r²SCAN predicts that Ga2SbBi in P-4m2 has an atomic volume of 30 Å^3/atom.
SevenNet-0 (machine-learned potential) predicts that SnSi3CGe3 in Pm, No. 6 has an atomic volume of 20 Å^3/atom.
HSE gives PbSi3CGe3 in R3m, No. 160 an atomic volume of 21 Å^3/atom.
HSE gives MgZr2Zn in P4mm, No. 99 an atomic volume of 21 Å^3/atom.
LDA gives Co3PtSi4 in R3 an atomic volume of 11 Å^3/atom.
r²SCAN+rVV10 predicts that Ti2SSe3 in P-1, No. 2 has an atomic volume of 22 Å^3/atom.
r²SCAN gives BaSrZnTeO6 in F-43m, No. 216 an atomic volume of 13 Å^3/atom.
LDA predicts that Ti2Si in P4/nmm, No. 129 has an atomic volume of 15 Å^3/atom.
GGA-PBEsol predicts that HfTaNbC2 in Imm2 has an atomic volume of 14 Å^3/atom.
When unstrained Sr2OI2 (Ibam) is measured, the volume is 31.09 Å³/atom (173 K, diffraction). r²SCAN+D4 predicts that Sr2OI2 in Ibam, No. 72 (+2% biaxial strain in the (100) plane) has an atomic volume of 32 Å^3/atom.
HSE predicts that Cu2CdSiTe2S2 in Fmm2, No. 42 has an atomic volume of 24 Å^3/atom.
GGA-PBEsol gives MgB2C2 in Pnnm, No. 58 (at 15 GPa) an atomic volume of 8 Å^3/atom.
HSE gives SrCaPt3Zn in R3m an atomic volume of 19 Å^3/atom.
rVV10 predicts that GeZr4S3Se7 in P3m1 has an atomic volume of 25 Å^3/atom.
r²SCAN gives Li4Cl3Br in Pm-3m (-1.2% biaxial strain in the (001) plane) an atomic volume of 17 Å^3/atom.
GGA-PBEsol gives Zn3SnTe4 in I-42m an atomic volume of 32 Å^3/atom.